DFT results

Formula, Symmetry, System, Functional, Remark, Result, lab value
rhombohedral Bi, R-3m, -1.5% uniaxial strain along [1-100], DFT (LDA), -, "mean density of states in a window of roughly ±0.2 eV centred on E_F 0.102 states/eV per atom; strain energy E_s 1.349 meV/atom; uniaxial stress (+ tensile, − compressive) -0.842 GPa", -
RuScGe, "P-62m, No. 189", -, DFT-HSE06, -, calculated bandgap energy 0.00 eV, -
SnCdAg2Se2Te2, "Fmm2, No. 42", -, PBE0, -, volume 31.0 Å3/atom, -
MgHg3O4, I4/mmm, -, DFT-PBEsol, -, ΔE_f -0.80 eV atom⁻¹, -
NiCaBaSbO6, "F-43m, No. 216", -, TPSS, -, ΔE_f -1.90 eV atom⁻¹, -
BiSb3Te6, "Pm, No. 6", -, r2SCAN+D4, -, m_e* 0.12 m0, -
ordered Ge0.3Si0.7, "Imm2, No. 44", +0.5% uniaxial strain along [010], DFT-HSE06, -, longest Ge–neighbour distance in the first coordination sphere 2.434 Å; mean transverse strain ε_trans -0.099 %, -
Bi4Sr4RbK3, "I4mm, No. 107", -, DFT-PBEsol, -, Hill shear modulus 5.81 GPa; E_VRH 15.43 GPa; maximum phonon frequency at Γ (simulation cell) 145.3 cm-1; ΔH_mix relative to RbSrBi (P4/nmm) and KSrBi (P4/nmm) 0.626 meV/atom; Hill-averaged Poisson ratio 0.327; polycrystalline longitudinal sound velocity 2.304 km s⁻¹, -
ZnHg2MgTe4, "P-4m2, No. 115", -, DFT-PBEsol, -, volume 32.5 Å3/atom, -
In4N2PSb, "P3m1, No. 156", -2% biaxial strain in the (0001) plane, GAM, -, volume 23.1 Å3/atom, -
AlGaNa2O4, "I-4, No. 82", -, DFT-r2SCAN, -, volume 12.5 Å3/atom, -
Ba3SSe2, "P-3m1, No. 164", -, DFT-PBEsol, -, lowest zone-centre optic mode frequency (negative when imaginary) 62.11 cm-1; mean high-frequency relative permittivity 5.344; orientation-averaged linear thermal expansion coefficient α_L(300 K) 13.38 ppm/°C; CTE perpendicular to c at 300 K 13.41 ppm/°C; linear expansion coefficient α_∥c at 300 K 13.29 ppm/°C; mean Gruneisen parameter ⟨γ⟩ (300 K) 1.424, -
Al2Ga2P3Sb, "R3m, No. 160", +2.25% shear strain between [0001] and [1-100], DFT-HSE06, -, calculated bandgap energy 0.86 eV, -
CsBeAs, P-6m2, -, DFT-PBEsol, -, volume 25.5 Å3/atom, -
Ga, "R-3m, No. 166", -, DFT-HSE06, -, volume 22.2 Å3/atom, "Ga (Cmcm): volume = 18.63 Å³/atom (220 K, diffraction)"
GaRbF4, "P4/mmm, No. 123", -, DFT-r2SCAN, doubtful: two programs disagree under PBEsol, volume 15.4 Å3/atom, -
V3NbNi4, "I4/mmm, No. 139", -, DFT-PBEsol, without LO-TO splitting, highest-frequency Γ mode without LO–TO splitting 331 cm-1, -
Al2In3N2P3, "R3m, No. 160", +2.4% uniaxial strain along [1-100], DFT-PBEsol, -, lowest zone-centre optic mode frequency (negative when imaginary) 39.76 cm-1, -
W2O2ClF5, C2/m, -, r2SCAN+rVV10, -, mean density of states in a window of roughly ±0.4 eV centred on E_F 0.536 states/eV per atom; maximum phonon frequency at Γ (simulation cell) 838.4 cm-1, -
Al2CuNiPt2Ti2, "P-4m2, No. 115", -3% uniaxial strain along [001], DFT-PBEsol, -, lowest zone-centre optic mode frequency (negative when imaginary) -42.17 cm-1, -
Y3SbTe2, "Immm, No. 71", -, MACE-MPA-0 (machine-learned potential), without LO-TO splitting, highest-frequency Γ mode without LO–TO splitting 160 cm-1, -
Ca4NBiTe, "Cmcm, No. 63", -, DFT-PBEsol, doubtful, mean high-frequency relative permittivity 9.421; orientationally averaged refractive index in the long-wavelength limit 3.069, -
TiZrS4Br4, "C2, No. 5", -, HSE06+D3, -, calculated bandgap energy 2.14 eV, -
GaInSc2N4, "Cm, No. 8", -, DFT-PBEsol, -, volume 11.1 Å3/atom, -
SrSeS, "Cmcm, No. 63", -, PET-OMAD-S+D3(BJ) (machine-learned potential), -, volume 24.5 Å3/atom, -
Zn4CdS2Te3, "R3m, No. 160", -1.6% biaxial strain in the (10-10) plane, Stillinger-Weber (force field), -, lowest zone-centre optic mode frequency (negative when imaginary) 38.74 cm-1, -
V2ZrS2Se4, "C2, No. 5", -, rev-vdW-DF2, doubtful: it includes the strain energy of another functional's geometry, ΔE_f -0.98 eV atom⁻¹, -
CaMg2Sb2, P-3m1, +3% biaxial strain in the (0001) plane, DFT (LDA), -, strain energy E_s 13.74 meV/atom; mean biaxial stress (tension positive) 2.805 GPa, -
AlIn2PSb2, "Cm, No. 8", at 1 GPa, PET-OMat-S (machine-learned potential), -, lowest zone-centre optic mode frequency (negative when imaginary) 48.56 cm-1, -
AlB2N3, "Cm, No. 8", -1% uniaxial strain along [100], r2SCAN+rVV10, -, a-axis lattice constant 5.671 Å; b 2.631 Å; c-axis length 7.008 Å; ρ_calc 2.948 g/cm³; ⟨d_NN⟩ 1.535 Å; shortest Al–X distance (X in the first shell) 1.824 Å, -
Cu2SrO2, "I41/amd, No. 141", -, LDA+U, -, lowest zone-centre optic mode frequency (negative when imaginary) 30.65 cm-1, -
Ti4Sc3HfP4, "I4mm, No. 107", -, DFT-PBEsol, -, volume 15.9 Å3/atom, -